{"formula": "Sr2Bi2O2Se3", "sg": "C2/m", "case": "+3% biaxial strain in the (001) plane", "xc": "r²SCAN", "V/N [Å³ per atom]": 26, "expt.": "unstrained Sr2Bi2O2Se3 (P21/c): volume = 24.33 Å³/atom (295 K, diffraction)"}
{"formula": "MnC2N2S2", "sg": "C2/m", "case": "magnetic configuration: parallel", "xc": "B3PW91", "net spin moment [μ_B/atom]": 0.7}
{"formula": "Mn4AgC2As", "sg": "P-6m2", "xc": "HSE", "remark": "doubtful", "lowest zone-center optical phonon frequency (negative if imaginary) [cm^-1]": 51.84}
{"formula": "TaNbO4", "sg": "Pmn21", "xc": "LDA", "DOS within ~0.4 eV of E_F [states/eV per atom]": 0.436}
{"formula": "FeIr2Zn", "sg": "R-3m", "case": "noncollinear tetrahedral spin configuration", "xc": "LDA", "computed bandgap energy [eV]": 0.0}
{"formula": "Rb2CuNiF6", "sg": "Fm-3m", "xc": "r²SCAN", "calculated density [g/cm3]": 5.013, "⟨d_NN⟩ [Å]": 2.187, "a-axis length [Å]": 8.141, "avg. NN distance at the Cu site (6 neighbors) [Å]": 2.063}
{"formula": "Al4NP2Sb", "sg": "Amm2", "case": "Pm atomic arrangement with 62% mixed pairs", "xc": "r²SCAN", "V/N [Å³ per atom]": 19}
{"formula": "Xe", "sg": "P63/mmc", "xc": "optB86b-vdW", "electron effective mass [mₑ]": 0.45}
{"formula": "Y3PtAg2", "sg": "P4/mmm", "xc": "GGA-PBEsol", "DOS within ~0.2 eV of E_F [states/eV per atom]": 0.752, "Voigt–Reuss–Hill shear modulus [GPa]": 35.98, "VRH-averaged elastic modulus E [GPa]": 94.90, "stiffness matrix element C11 [GPa]": 136.2, "stiffness matrix element C12 [GPa]": 64.52, "stiffness matrix element C13 [GPa]": 65.85}
{"formula": "SrCaFeN2", "sg": "C2/m", "case": "uniaxial [100] strain of -2.25%, laterally clamped", "xc": "HSE", "computed bandgap energy [eV]": 2.1}
{"formula": "La6SbPO6", "sg": "Cm", "xc": "HSE", "computed lowest direct band-gap energy E_dir [eV]": 1.371}
{"formula": "W2MoS2Se2Te2", "sg": "P3m1", "case": "biaxially strained by +3% in the (0001) plane", "xc": "rev-vdW-DF2", "V/N [Å³ per atom]": 23}
{"formula": "Rb2MgCdF6", "sg": "Fm-3m", "xc": "PET-MAD-S 1.6 (machine-learned potential)", "aggregate compressional wave velocity V_P [km s⁻¹]": 4.909, "transverse elastic wave velocity in the polycrystal [km s⁻¹]": 2.663, "Debye characteristic temperature from elastic data [K]": 358.2}
{"formula": "MnPd5As", "sg": "P4/mmm", "case": "spin spiral, turn angle 120°", "xc": "GGA-PBEsol", "computed bandgap energy [eV]": 0.0}
{"formula": "Rb3RhO4", "sg": "I4/mmm", "xc": "HSE", "maximum site-projected spin moment [Bohr magnetons]": 0.917}
{"formula": "Zn2SnSSe2", "sg": "Imm2", "xc": "r²SCAN", "calculated density [g/cm3]": 5.856, "⟨d_NN⟩ [Å]": 2.594, "a-axis length [Å]": 3.803, "lattice parameter b [Å]": 5.699, "unit-cell parameter c [Å]": 11.50, "avg. NN distance at the Zn site (6 neighbors) [Å]": 2.707}
{"formula": "AuAsF6", "sg": "Fm-3m", "xc": "r²SCAN", "remark": "doubtful", "V/N [Å³ per atom]": 19}
{"formula": "Sc4PdAu2Ga", "sg": "R-3m", "xc": "r2SCAN-L", "V/N [Å³ per atom]": 19}
{"formula": "TiBr2Cl", "sg": "Amm2", "case": "biaxially strained by +1% in the (100) plane", "xc": "HSE06+D3", "longest Br–neighbour distance in the first coordination sphere [Å]": 2.597, "strain component in the direction normal to (100) [%]": -0.081}
{"formula": "Sn3S2Te4", "sg": "P3m1", "case": "uniaxial strain ε = +1.5% along [11-20]", "xc": "r2SCAN+D3(BJ)", "DOS within ~0.2 eV of E_F [states/eV per atom]": 0.202, "axial stress under uniaxial loading (tensile positive) [GPa]": 0.875}
{"formula": "Au3CuSn3", "sg": "R-3", "xc": "rev-vdW-DF2", "computed bandgap energy [eV]": 0.0}
{"formula": "MgZnSSe", "sg": "P63mc", "xc": "HSE06+BSE", "optical transition energy (median) [eV]": 5.850}
{"formula": "WMoO6", "sg": "P3m1", "xc": "HSE", "computed bandgap energy [eV]": 3.0}
{"formula": "SnSi2O6", "sg": "C222", "case": "biaxially strained by -2.4% in the (001) plane", "xc": "r²SCAN", "electron effective mass [mₑ]": 0.62}